Simulation summary

Crystal  Symmetry  Functional  ΔHf [eV atom⁻¹]  lab value
NbSbO5  C2/c  r²SCAN  -2.16  -
1T-MnO2  P-3m1  r²SCAN+U  -1.78  MnO2 (P42/mnm): formation enthalpy = -520 kJ/mol (298 K, Kubaschewski thermochemical tables)
P2Te3  R-3m  r²SCAN+D4  0.20  -
K2Sb3Te6  C2/m  r²SCAN+rVV10  -0.44  -